Computed values

Formula	Space group	Case	Method	Remark	Result	experimental value
Pt2ZnSn	F-43m	at 8 GPa	PBEsol	-	a-axis length 6.295 Å; mass density 15.29 g cm⁻³; average distance from each atom to its closest neighbor 2.726 Å; smallest first-neighbour distance of tin 2.726 Å; first-shell Sn bond distance (max.) 2.726 Å; relative volume change -4.327 %	-
AlBN2	P-4m2	+3.6% [100]/[001] shear strain	LDA	-	lowest ω_opt(Γ) (< 0 if imaginary) 434.8 cm⁻¹	-
Co3C	Pnma	-	WC	-	magnetic moment 0.80 Bohr magnetons per atom	-
molybdenum sulfide selenide	C2/m	under biaxial strain of -2% in the (100) plane	GFN1-xTB (tight binding)	doubtful: it relaxed to a cell whose proportions differ from the given one's by over 8%	electron effective mass 1.04 m₀	-
ordered GaAs0.25P0.75	P-43m	-	PBE	-	lowest ω_opt(Γ) (< 0 if imaginary) 90.40 cm⁻¹; linear birefringence (e-ray index minus o-ray index) 0.000	-
ordered Hf0.25Zr0.75S2	P-4m2	-	revPBE	-	calculated VBM–CBM gap 0.84 eV	-
Pb3Ti3WO12	R3	-	PBEsol	without LO-TO splitting	top zone-centre optical mode 873 cm⁻¹	-
ZnS	P3m1	+1.6% uniaxial strain along [1-100]	Stillinger-Weber (force field)	-	E(ε) − E(0) 0.921 meV/atom; applied uniaxial stress (σ > 0 for tension) 0.940 GPa	-
wurtzite aluminum nitride	-	-	SevenNet-0 (machine-learned potential)	-	atomic volume 10.6 Å3/atom	volume = 10.43 Å³/atom (diffraction)
RuWO5	P4/nmm	-	LDA	doubtful: it includes the strain energy of another functional's geometry	E_form -1.65 eV atom⁻¹	-
Li2ZrWO6	R3	under biaxial strain of -4.5% in the (0001) plane	PBE	-	hole effective mass (harmonic mean over directions) 1.737 m₀; E(ε) − E(0) 32.97 meV/atom; ⟨σ∥⟩ (tension positive) -10.97 GPa	-
GeO2	C2/c	-	PBEsol	-	electron effective mass 0.47 m₀	-
21R-silicon carbide	R3m	-1% [1-100] uniaxial strain	PBEsol	-	a-axis length 3.059 Å; cell length c 52.94 Å; mass density 3.238 g cm⁻³; average distance from each atom to its closest neighbor 1.877 Å; smallest first-neighbour distance of silicon 1.876 Å; first-shell Si bond distance (max.) 1.893 Å	unstrained SiC (21R, R3m): a = 3.08, c = 52.89 Å; unstrained SiC (hexagonal or cubic): density = 3.217 g/cm³
Ga3PAsSb	P3m1	-	RPBE	-	E_form -0.28 eV atom⁻¹	-
Co3NiSi8	R-3m	external pressure of 20 GPa	PET-OMAD-S (machine-learned potential)	-	atomic volume 11.4 Å3/atom	-
PbZnSe2	P3m1	-	HSE06@PBE	-	calculated VBM–CBM gap 1.22 eV	-